Task: estimate the PBEsol+DMFT result for the (110) facet of ScCoPtGa (space group F-43m) (8.7 Å film).
Answer: maximum PM-phase persistent d-shell moment 0.582 μB, largest unscreened (instantaneous) d-shell local moment 1.507 μB and quasiparticle mass enhancement 1.666

Task: estimate the DFT-HSE06 result for tin on the aluminum site (site 3 of 4) in Ru5Rh2Al7 (space group P2/m) (1 in 14).
Answer: density of states within about 0.4 eV of the Fermi energy 0.324 states/eV per atom

Q: What does RS-DDH give for LiNbO3-type ZnGeO3?
A: The computed largest eigenvalue gap in the neighborhood of the Fermi level is 3.967 eV and the computed ε(lowest unoccupied) − ε(highest occupied) is 3.967 eV.

Q: What does DFT-r2SCAN give for lithium on the aluminum site in Co2AlSi2 (space group P-3m1) (1 in 6)?
A: The density of states within about 0.4 eV of the Fermi energy is 0.404 states/eV per atom.

Task: estimate the DFT-HSE06 result for tantalum on the vanadium site in α-V2O5 (1 in 8) (remark: doubtful: it relaxed to a cell whose proportions differ from the given one's by over 8%).
Answer: computed largest eigenvalue gap in the neighborhood of the Fermi level 3.504 eV and computed ε(lowest unoccupied) − ε(highest occupied) 3.504 eV
Experiment gives undoped V2O5 (Pmmn) a band gap of 2.2 eV (indirect).

Task: estimate the DFT-HSE06 result for MnFe5 (space group P6/mmm) (remark: doubtful: the cell and its end members may not have kept one structure).
Answer: enthalpy of mixing ΔH_mix with respect to pure P6/mmm iron and P6/mmm manganese 1642 meV atom⁻¹

Q: What does DFT-PBEsol give for neutral nickel on the palladium site (next to 2 Co, 4 Fe, 4 Ni and 2 Pd) in Fe3CoPd2Ni6 (space group Pm) (24-atom cell, from the pure elements)?
A: The E_form is -0.12 eV.

Task: estimate the DFT-HSE06 result for a (001) film of Sc2TaNbGe2 (about 15 Å thick).
Answer: density of states within about 0.2 eV of the Fermi energy 0.699 states/eV per atom

Q: What does HSE06+D3 give for a two-dimensional crystal of WSSe (space group Pnnm) (2 layers)?
A: The computed band-gap energy is 2.06 eV.
In experiments on WSSe (P3m1), the optical gap is 1.84 eV (film, 1 layer, photoluminescence band centre).

Q: What does DFT-HSE06 give for FrCuCl3 (space group C2/c)?
A: The computed ε(lowest unoccupied) − ε(highest occupied) is 2.824 eV and the maximum site-projected spin moment is 0.659 μB.

Task: estimate the r2SCAN+rVV10 result for neutral scandium on the potassium site in K2ScRuO6 (space group Fm-3m) (40-atom cell).
Answer: density of states within about 0.4 eV of the Fermi energy 0.452 states/eV per atom

Q: What does rMS-RPBEl give for TiIrGe (space group P-62c)?
A: The density of states within about 0.4 eV of the Fermi energy is 0.399 states/eV per atom.

Task: estimate the EV93 result for the (010) facet of BaAg2VS4 (space group I222) (7.0 Å film).
Answer: valence band maximum below the vacuum level 4.27 eV

Q: What does DFT-r2SCAN give for phosphorus on the nitrogen site (site 4 of 5) in Sc3GaAlN5 (space group R3m) (1 in 20)?
A: The substitution energy is 3.77 eV.

Task: estimate the vdW-DF result for gold on the iridium site in IrCoCu2Al6 (space group P3m1) (1 in 4) (remark: doubtful: it includes the strain energy of another functional's geometry).
Answer: substitution energy 1.63 eV

Q: What does DFT-PBEsol give for Hf4Zr2FeAs2 (space group Amm2)?
A: The polycrystalline longitudinal sound velocity is 4.707 km s⁻¹, the isotropic aggregate VS is 2.633 km s⁻¹ and the Debye temperature ΘD from the average sound velocity is 330.8 K.

Task: estimate the DFT-HSE06 result for the (100) surface of Pd5Sn (space group C2/m) (4.1 Å film).
Answer: density of states within about 0.2 eV of the Fermi energy 0.429 states/eV per atom

Task: estimate the DFT-r2SCAN result for Ni substituting for Rh in Hf2RhAl3 (space group R-3m) (1 in 4).
Answer: a 5.245 Å, unit cell dimension c 12.47 Å, mean dopant-site bond length (CN = 6) 2.542 Å and lattice volume change on a per-atom basis -0.803 %

Q: What does DFT-HSE06 give for a neutral silver interstitial in Au4Ag (space group I4/mmm) (25-atom cell, Ag-rich) (remark: doubtful: it includes the strain energy of another functional's geometry)?
A: The E_form is 3.76 eV.

Task: estimate the HISS result for neutral gallium on the nickel site (13-fold site) in YNi4GaAl2 (space group R-3m) (32-atom cell) (remark: doubtful: the average over energy may be far from the value at the Fermi level itself, and can even change the other way).
Answer: density of states within about 0.4 eV of the Fermi energy 0.344 states/eV per atom

Q: What does SG4 give for TiVRuSi2 (space group Pmc21) (remark: doubtful: the cell and its end members may not have kept one structure)?
A: The enthalpy of mixing ΔH_mix from the P4/mbm end members Ti2RuSi2 and V2RuSi2 is 12.23 meV atom⁻¹.

Task: estimate the rev-vdW-DF2 result for gold on the silicon site in SiC2N4 (space group Pn-3m) (1 in 8).
Answer: net μ_spin per cell 3 μB and maximum site-projected spin moment 0.747 μB

Q: What does DFT-r2SCAN give for the (010) facet of CdZn3S3Te (space group Cm) (9.9 Å film)?
A: The surface energy γ is 0.21 J m⁻².

Task: estimate the TM result for a neutral Li vacancy in Li2HgSiSe4 (space group I-42m) (32-atom cell, from the pure elements) (remark: doubtful: it includes the strain energy of another functional's geometry).
Answer: E_form 3.10 eV